| formula | symmetry | measured | method | result |
|---|---|---|---|---|
| monoclinic CuAg$_{2}$Zn$_{4}$ | C2/m | - | r²SCAN | absorption cross section per unit volume of a small sphere in water from 400 to 700 nm 12 μm²/μm³; absorption cross section per unit volume of a small sphere in water from 700 to 1350 nm 2.3 μm²/μm³ |
| orthorhombic Ca$_{2}$LaMn$_{3}$O$_{9}$ | Pnma | - | r2SCAN+U | partial DOS of Ca 3d states at E$_{F}$ per eV and Ca atom 0.006; partial DOS of La 5d states at E$_{F}$ per eV and La atom 0.006; partial DOS of La 4f states at E$_{F}$ per eV and La atom 0.002; partial DOS of Mn 3d states at E$_{F}$ per eV and Mn atom 0.35; partial DOS of O 2p states at E$_{F}$ per eV and O atom 0.076 |
| monoclinic Ba$_{3}$Au$_{3}$Sn$_{8}$ | C2/m | - | r²SCAN | ρ × λ (worst axis) 67.3 ×10⁻¹⁶ Ω m² |
| C18H36La2O18S6 | P-1 | - | HSE06 | calculated bandgap 5.14 eV |
| tetragonal Fe$_{2}$NiRh$_{9}$ | P4/mmm | - | r²SCAN | shear modulus μ 121 GPa; Young's modulus 312 GPa; Poisson ratio 0.29; mass density 11.4 g/cm³; bulk modulus −V(∂P/∂V) 247 GPa; universal anisotropy factor A$_{U}$ 0.68 |
| trigonal Ti$_{4}$In$_{2}$BN | P$\bar{3}$m1 | - | r²SCAN | shear modulus μ 88.0 GPa; Young's modulus 215 GPa; Poisson ratio 0.22; mass density 6.07 g/cm³; bulk modulus −V(∂P/∂V) 129 GPa; universal anisotropy factor A$_{U}$ 0.03 |
| orthorhombic magnesium scandium sulfide | Pnma | MgSc2S4 (Fd-3m): band gap 3.0 eV (powder, 300 K, optical) | HSE06 | calculated bandgap 2.79 eV |
| cubic sodium bromate | P2$_{1}$3 | volume 15.09 Å³/atom (diffraction) | r²SCAN | volume 14.8 Å³ per atom |